{"formula": "MgZnSe2", "sg": "P63mc", "xc": "PET-OMAD-S+D3(BJ) (machine-learned potential)", "volume per atom [Å³ per atom]": 23.4}
{"formula": "Ag", "xc": "AM05", "volume per atom [Å³ per atom]": 16.8, "measured": "volume 17.05 Å³/atom (293 K, diffraction)"}
{"formula": "InP", "xc": "PBEsol+SOC", "volume per atom [Å³ per atom]": 25.4, "measured": "volume 25.41 Å³/atom (diffraction)"}
{"formula": "L12 Pd3Ti", "sg": "Pm-3m", "xc": "PET-OMAD-S (machine-learned potential)", "volume per atom [Å³ per atom]": 14.5, "measured": "volume 13.94 Å³/atom (diffraction)"}
{"formula": "B3As2Sb", "sg": "P3m1", "xc": "r2SCAN", "volume per atom [Å³ per atom]": 15.2}
{"formula": "GaAl2P3", "sg": "P3m1", "xc": "LDA", "volume per atom [Å³ per atom]": 19.9}
{"formula": "simple cubic Bi", "xc": "PBEsol", "volume per atom [Å³ per atom]": 33.4, "measured": "Bi (R-3m): volume 35.39 Å³/atom (diffraction)"}
{"formula": "B2 RuAl", "xc": "LDA", "volume per atom [Å³ per atom]": 13.0, "measured": "volume 13.39 Å³/atom (diffraction)"}
{"formula": "LiF", "sg": "Fm-3m", "case": "at 6 GPa", "xc": "PBEsol", "volume per atom [Å³ per atom]": 7.5, "measured": "LiF (Fm-3m) at ambient pressure: volume 8.17 Å³/atom (diffraction)"}
{"formula": "BeTaSi", "sg": "P6_3/mmc", "xc": "PET-OMAD-S (machine-learned potential)", "volume per atom [Å³ per atom]": 12.7}
{"formula": "Al2PAs", "sg": "P3m1", "case": "+2.4% biaxial strain in the (11-20) plane", "xc": "GFN1-xTB (tight binding)", "volume per atom [Å³ per atom]": 22.2}
{"formula": "rock-salt ScN", "sg": "Fm-3m", "case": "at 6 GPa", "xc": "PBE", "volume per atom [Å³ per atom]": 11.2, "measured": "ScN (Fm-3m) at ambient pressure: volume 10.94 Å³/atom (diffraction)"}
{"formula": "hexagonal close-packed La", "case": "ε_biax = -0.75% in the (10-10) plane", "xc": "PBEsol", "volume per atom [Å³ per atom]": 34.1, "measured": "unstrained La (Fm-3m): volume 37.13 Å³/atom (diffraction)"}
{"formula": "Al4Sb3P", "sg": "P-43m", "xc": "PBEsol", "volume per atom [Å³ per atom]": 26.7}
{"formula": "CsCl-type ScPt", "xc": "PET-OMAD-S (machine-learned potential)", "volume per atom [Å³ per atom]": 17.3, "measured": "volume 17.45 Å³/atom (diffraction)"}
{"formula": "Na2Te", "sg": "Fm-3m", "xc": "PBE", "volume per atom [Å³ per atom]": 32.7, "measured": "volume 32.42 Å³/atom (diffraction)"}
{"formula": "ZnSe", "case": "ε_biax = -1% in the (111) plane", "xc": "PET-OMat-S+D3(BJ) (machine-learned potential)", "volume per atom [Å³ per atom]": 22.4, "measured": "unstrained ZnSe (F-43m): volume 22.55 Å³/atom (diffraction)"}
{"formula": "NiPtCu2", "sg": "I4/mmm", "xc": "optB88-vdW", "volume per atom [Å³ per atom]": 12.7}
{"formula": "V2WCN2", "sg": "P3m1", "xc": "PBE", "volume per atom [Å³ per atom]": 9.4}
{"formula": "W", "case": "ε_biax = -2% in the (001) plane", "xc": "PBEsol", "volume per atom [Å³ per atom]": 15.3, "measured": "unstrained W (Im-3m): volume 15.85 Å³/atom (diffraction)"}
{"formula": "Ti2RhCu", "sg": "P4mm", "xc": "PBEsol", "volume per atom [Å³ per atom]": 14.2}
{"formula": "2H-MoSSe", "case": "ε_biax = +1% in the (0001) plane", "xc": "GFN1-xTB (tight binding)", "remark": "doubtful: it relaxed to a cell whose proportions differ from the given one's by over 8%", "volume per atom [Å³ per atom]": 19.2}
{"formula": "rock-salt LaS", "case": "ε_biax = +3% in the (001) plane", "xc": "r2SCAN", "volume per atom [Å³ per atom]": 26.9, "measured": "unstrained LaS (Fm-3m): volume 24.24 Å³/atom (diffraction)"}
{"formula": "chlorargyrite (AgCl)", "xc": "PBE+D3(BJ)", "volume per atom [Å³ per atom]": 21.1, "measured": "volume 21.33 Å³/atom (diffraction)"}